Simulation summary

In the lab, La3Te4 (I-43d) shows a Debye temperature of 205 K (calorimetric, low-temperature heat capacity). When Th3P4-type La3Te4 is calculated with AM05, the longitudinal speed of sound is 3.63 km/s, the transverse speed of sound is 1.98 km/s and the Debye temperature is 209 K. Measurements on Rh2MnSn (Fm-3m) find a volume of 15.20 Å³/atom (diffraction). We ran revPBE on Heusler Rh2MnSn and found that its volume is 15.8 Å³ per atom. Experiment gives NiCr2O4 (Fd-3m) a formation enthalpy of -1375.7 kJ/mol (cubic, 298 K). When spinel nickel chromite [#227] is calculated with HSE06+D3 (remark: D3 may have made this false), the formation energy is -2.12 eV per atom. Experiment gives WO2 (P21/c) a formation enthalpy of -563 kJ/mol (298 K). We ran vdW-DF2 on monoclinic tungsten dioxide and found that its formation energy is -2.24 eV per atom. When Ag2SO4 (Fddd) is measured, a = 5.82 Å (oF56, on the paper's own axes). We ran PBE on thenardite-type silver(I) sulfate and found that its lattice constant a is 5.687 Å, its lattice constant b is 11.837 Å and its lattice constant c is 12.264 Å. When bismutocolumbite (bismuth niobate) (at the r2SCAN+D4 geometry) is calculated with r²SCAN (remark: of the electrons alone, at long wavelengths), the refractive index is 2.36 and the birefringence is 0.0862. When CuGaO2 (R-3m) is measured, a = 2.977, c = 17.171 Å (delafossite). When delafossite CuGaO2 [R-3m] is calculated with HSE06+D3, the lattice constant a is 2.947 Å and the lattice constant c is 17.070 Å. In experiments on NbRh3 (Pm-3m), the volume is 14.34 Å³/atom (diffraction). When L12 NbRh3 is calculated with LDA, the volume is 13.9 Å³ per atom.